nepheline (NaAlSiO4) (P63): theory against experiment

Volume: expt.: 13.09 Å³/atom (diffraction) | calculated: r2SCAN 12.57 Å³/atom; r²SCAN+rVV10 12.14 Å³/atom
Density: expt.: 2.6 g/cm³ (nepheline, specific gravity of mineral); 2.619 g/cm³ (nepheline, hexagonal) | calculated: r2SCAN 2.68 g/cm³; r²SCAN+rVV10 2.78 g/cm³
Formation energy: expt.: -504 kcal/mol, or -3.122 eV/atom (formation enthalpy, nepheline, 298 K); -2092.1 kJ/mol, or -3.0976 eV/atom (formation enthalpy, nepheline, 298.15 K); -497 kcal/mol, or -3.079 eV/atom (formation enthalpy, nepheline, 298 K) | calculated: r²SCAN+rVV10 -2.971 eV/atom; r2SCAN -2.97 eV/atom
Static dielectric constant: expt.: 6.2 (nepheline, at 50 Hz); 6.82 (nepheline, natural mineral) | calculated: r²SCAN+rVV10 6.8